ScInS3 [Fddd, orthorhombic] by HSE06 → calculated direct band gap 2.54 eV, calculated band gap including spin-orbit coupling 2.36 eV
In10Si2O19 [Cmc21, orthorhombic] by HSE06 → calculated direct band gap 2.52 eV, calculated band gap including spin-orbit coupling 2.52 eV, ρ_calc 5.34 g/cm3, E_compound − E_competing phases 155 meV atom⁻¹
PtSnO4 [I41md] by HSE06 → calculated direct band gap 2.72 eV, calculated band gap including spin-orbit coupling 2.69 eV, ρ_calc 9.21 g/cm3, E_compound − E_competing phases 6 meV atom⁻¹
HoBiS3 [Pnma, orthorhombic] by HSE06 (remark: 4f levels left out) → calculated direct band gap 2.37 eV
silicon(II) sulfide [Cmc21, orthorhombic] by HSE06 → calculated direct band gap 0.90 eV
CsSnSe3 [P-1, triclinic] by HSE06 → calculated direct band gap 2.20 eV, calculated band gap including spin-orbit coupling 2.06 eV
Cu2GaAlTe4 [I-42m, tetragonal] by HSE06 → calculated direct band gap 1.17 eV, calculated band gap including spin-orbit coupling 0.85 eV [experiment: Cu2GaAlTe4 (alloy, I-42d): band gap = 1.42 eV (nanostructure), band gap = 1.65 eV (film, optical absorption)]
MgHgTe2 [R3m] by HSE06 → calculated direct band gap 1.03 eV